Computed values

crystal & space group & method & result & measured \\
\hline
Fe2Nb2O7 & C2/m & HSE & calculated band gap 2.4 eV & - \\
BaMgBe2(BO3)2F2 & P-3c1 & r²SCAN shifted to the HSE06 gap & refractive index at 589 nm (across c) 1.66; refractive index at 589 nm (along c) 1.62 & - \\
LiDyS2 & R-3m & r²SCAN & shear modulus 31.5 GPa; Young's modulus 78.7 GPa; Poisson ratio 0.25; density 4.76 g/cm³; hydrostatic bulk modulus 50.5 GPa; universal anisotropy index 0.86 & - \\
KCdScCl6 & P-31c & r²SCAN+rVV10 & electron effective mass 4.20 m_e & - \\
CaGa2 & Imma & r²SCAN & formation energy -0.6 eV/atom & CaGa2 (P63/mmc): formation enthalpy -116 kJ/mol, or -0.402 eV per atom (give or take 0.05, at 298 K, by liquid-gallium solution calorimetry) \\
C12H12O7 & P-1 & r²SCAN+rVV10 & formation energy -0.5 eV/atom & - \\
BaPt6Ga12 & R-3m & r²SCAN & permittivity at 633 nm (ε1) -0.13; permittivity at 633 nm (ε2) 29 & - \\
LaCuAgSn2 & I-4m2 & r²SCAN & field gradient Vzz (La) 3.03 ×10²¹ V/m²; field gradient's asymmetry (La) 0.00; quadrupole coupling size (La) 15.1 MHz; highest NQR line (La) 3.23 MHz; field gradient Vzz (Cu) -1.26 ×10²¹ V/m²; field gradient's asymmetry (Cu) 0.00 & - \\
Ni9Zn2Sb & P4/mmm & r²SCAN & log moment slope with log volume 1.28; hydrostatic bulk modulus 190 GPa & - \\
SrAg2Sn2 & I4/mmm & r²SCAN & interband ε2 (0.5 eV) 29; interband ε2 (0.75 eV) 38; interband ε2 (1 eV) 29; interband ε2 (1.25 eV) 16; interband ε2 (1.5 eV) 14; interband ε2 (2 eV) 5.2 & - \\
MnRu2 & Cm & r²SCAN & mean Bader charge (Mn) 0.58 e; mean Bader charge (Ru) -0.29 e & - \\
Ta2SiC & P6_3/mmc & r²SCAN & interband ε2 (0.5 eV) 42; interband ε2 (0.75 eV) 38; interband ε2 (1 eV) 26; interband ε2 (1.25 eV) 22; interband ε2 (1.5 eV) 24; interband ε2 (2 eV) 39 & - \\
La5Ag2Al & I4/mcm & r²SCAN & electrons per atom (filled shells, La 5d) 2.3; band centre from the Fermi level (filled shells, La 5d) -1.26 eV; electrons per atom (filled shells, La 4f) 0.1; band centre from the Fermi level (filled shells, La 4f) -0.95 eV; electrons per atom (filled shells, Ag 4d) 9.7; band centre from the Fermi level (filled shells, Ag 4d) -5.17 eV & - \\
Ba2Ag4In5 & Fmmm & r²SCAN & formation energy -0.3 eV/atom & - \\
Sr4RhAu & P4/mmm & r²SCAN & colour CIELAB (L*) 81; colour CIELAB (a*) 3; colour CIELAB (b*) 1; colour CIELAB (C*) 4 & - \\
Y4MgIr & F-43m & r²SCAN & mean Bader charge (Y) 1.04 e; mean Bader charge (Ir) -3.01 e & - \\